First-principles data

compound, space group, case, experiment, theory, result
ScAlN2, R-3m, -, -, rev-vdW-DF2, calculated band gap E_g 0.77 eV
MoRu2Al, Fm-3m, -, -, PET-OMat-S (machine-learned potential), Hill-averaged shear modulus G_H 72.72 GPa; E_Hill 197.9 GPa; second-order elastic constant C11 298.2 GPa; second-order elastic constant C12 206.8 GPa; second-order elastic constant C44 99.29 GPa; isotropic Poisson ratio (VRH) 0.361
TaTiW5Mo, R3m, -, -, GGA-PBEsol, average volume per atom 15.8 Å³/atom
Co6Cu, R-3m, (0001)-plane biaxial strain: +1%, -, CHGNet 0.3.0 (machine-learned potential), average volume per atom 11.1 Å³/atom
CoPtNi2, C2/m, -, -, EAM (force field), Hill-averaged shear modulus G_H 64.36 GPa; E_Hill 174.4 GPa; isotropic Poisson ratio (VRH) 0.355; longitudinal wave velocity of the polycrystalline aggregate 4.640 km/s; transverse elastic wave velocity in the polycrystal 2.203 km/s; elastic Debye temperature θ_D 325.7 K
Bi8Se9, R-3m, -, -, rVV10, average volume per atom 30.8 Å³/atom
In2CS, P3m1, (0001)-plane biaxial strain: +1%, -, MACE-MPA-0 (machine-learned potential), strain energy per atom 1.523 meV per atom; mean in-plane stress σ_∥ (positive = tensile) 1.104 GPa
TiTaSi2, R-3m, -, -, GGA-PBE, "second-order elastic constant C13 121.9 GPa; second-order elastic constant C33 160.5 GPa; second-order elastic constant C44 96.75 GPa; ħω_p (directional average) 4.383 eV; bare in-plane plasma frequency ω_p,ab 4.506 eV; Drude plasma frequency for light polarized along c 4.126 eV"
Mg3Zr2O7, Cmc2_1, -, -, rigid-ion Morse (force field), average volume per atom 11.6 Å³/atom
cubic BaZrO3, Pm-3m, started as Pm-3m, "shear modulus = 97.2 GPa (polycrystal, 96% dense, 298 K), Young's modulus = 243 GPa", GGA-PBEsol, Hill-averaged shear modulus G_H 99.00 GPa; E_Hill 247.0 GPa; second-order elastic constant C11 322.6 GPa; second-order elastic constant C12 83.15 GPa; second-order elastic constant C44 87.17 GPa
WS2, -, "sheet, +4.5% uniaxial strain along a shortest lattice vector, other dimensions held", -, GGA-PBE, CBM depth below vacuum 4.26 eV
RbV3O8, P21/m, -, -, PBE+U, enthalpy of formation -2.37 eV atom⁻¹
rutile titania, P4_2/mnm, -, "density = 4.25 g/cm³ (rutile, from X-ray cell), a = 4.594, c = 2.959 Å (rutile)", GGA-PBE, density ρ 4.145 g cm⁻³; mean NN distance 1.959 Å; lattice constant a 4.646 Å; lattice parameter c 2.965 Å; average Ti-site bond length (6 nearest neighbors) 1.974 Å
CaGd2O4, Fd-3m, -, -, PBE+U, lattice constant a 9.806 Å
Zn2SnGeO6, C2/m, +1% uniaxial strain along [001], -, rigid-ion Morse (force field), average volume per atom 11.6 Å³/atom
Fe2BiAsO6, R3, +3% biaxial strain in the (0001) plane, -, GGA-PBEsol, average DOS within approximately ±0.2 eV of the Fermi level 0.442 states/eV per atom; spin polarization near the Fermi level -99.16 %; maximum spin magnetic moment on a single atom 3.534 μB; mean in-plane stress σ_∥ (positive = tensile) 7.640 GPa